Calculated properties

1. cubic BaSrTi₂O₆ [Fm3̄m, #225], +2.4% biaxial strain in the (110) plane, other dimensions held: DFT-LDA E_strained − E_unstrained 18.38 meV atom⁻¹, direction-averaged in-plane stress σip (positive for tension) 10.16 GPa
2. tetragonal HfZrO₄ [P4̄m2, #115], at 3 GPa: DFT-LDA average volume per atom 10.5 Å3/atom
3. trigonal Al₆N₅P [P3m1, #156]: PET-OMAD-S (machine-learned potential) frequency of the lowest Γ-point optical mode (negative values denote imaginary frequencies) 88.40 1/cm
4. cubic CuRh₂Se₄ [Fd3̄m, #227], at 5 GPa: r2SCAN meta-GGA average volume per atom 18.7 Å3/atom
5. tetragonal CaCuF₄ [I4/mcm, #140]: DFT (PBEsol) magnetic moment 0.17 μ_B/atom
6. γ-TiAl, on the lattice of TiGa: PET-OMAD-S (machine-learned potential) frequency of the lowest Γ-point optical mode (negative values denote imaginary frequencies) 292.1 1/cm
7. Cu3In2AlO6 [P-3m1], +1% biaxial strain in the (10-10) plane: DFT (PBEsol) E_strained − E_unstrained 2.152 meV atom⁻¹, direction-averaged in-plane stress σip (positive for tension) 2.942 GPa
8. Ba3ZrTi2O9 [P4mm], -1% biaxial strain in the (001) plane: rigid-ion Morse (force field) (remark: doubtful) E_strained − E_unstrained 2.577 meV atom⁻¹, direction-averaged in-plane stress σip (positive for tension) -3.123 GPa
9. monoclinic HfTi₃O₈ [P2, #3], +3% biaxial strain in the (001) plane: GFN1-xTB (tight binding) calculated direct gap Eg,dir 1.871 eV
10. rhombohedral Ba₂Zr₂V₃O₁₂ [R3̄, #148]: PET-OMat-S (machine-learned potential) (remark: without LO-TO splitting) top zone-centre optical mode 701 1/cm
11. monoclinic Sc₂AlN₃ [C2/m, #12], C2/m order with 39% unlike pairs: DFT (PBEsol) E_f -1.78 eV atom⁻¹
12. tetragonal In₂PN [P4̄m2, #115]: PBE+D3(BJ) E_f 0.06 eV atom⁻¹
13. tetragonal DyNbO₄ [I4₁/amd, #141]: MACE-MPA-0 (machine-learned potential) average volume per atom 15.1 Å3/atom
14. cubic Ir₃Al [Pm3̄m, #221]: AM05 E_f -0.32 eV atom⁻¹
15. orthorhombic Sr₂ZrO₄ [Pbam, #55]: DFT (PBE) longest Sr–neighbour distance in the first coordination sphere 2.991 Å
16. hexagonal SnO₂ [P6₂22, #180], on the lattice of TiO2: r2SCANh calculated direct gap Eg,dir 3.800 eV [observed: unstrained SnO2 (P42/mnm): band gap = 3.64 eV]
17. rhombohedral Sc₂InAl₂N₅ [R3̄m, #166], +3% biaxial strain in the (0001) plane: DFT (PBEsol) hole eff. mass (directional harmonic avg.) 0.606 m₀, E_strained − E_unstrained 27.89 meV atom⁻¹, direction-averaged in-plane stress σip (positive for tension) 13.92 GPa
18. cubic LiAg₂Pb [Fm3̄m, #225]: r2SCAN meta-GGA E_f -0.12 eV atom⁻¹
19. trigonal WSSe [P3m1, #156]: DFT-LDA calculated direct gap Eg,dir 1.279 eV [observed: WSSe (alloy, P63/mmc): optical gap = 1.77 eV (1 layer, micro-photoluminescence peak)]
20. Na2AuClBr2 [P3m1]: PET-MAD-S 1.6 (machine-learned potential) average volume per atom 24.7 Å3/atom
21. rhombohedral HfWCSi [R3m, #160], +1.6% biaxial strain in the (0001) plane: DFT-LDA DOS within ~0.2 eV of EF 0.226 states/eV per atom, average band velocity magnitude at EF 3.393 10⁵ m/s
22. Al2InGa3As6 [P31m], -0.8% biaxial strain in the (0001) plane: GFN1-xTB (tight binding) frequency of the lowest Γ-point optical mode (negative values denote imaginary frequencies) 32.43 1/cm
23. Bi₃InSe₃Te₃, sheet: HSE06 hybrid DFT calculated VBM–CBM gap 1.35 eV
24. trigonal GaAl₂N₃ [P3m1, #156], P3m1 order with 33% unlike pairs: HSE06@PBE calculated VBM–CBM gap 4.67 eV [observed: GaAl2N3 (alloy, P63mc): band gap = 4.87 eV (film, optical transmittance and reflectance)]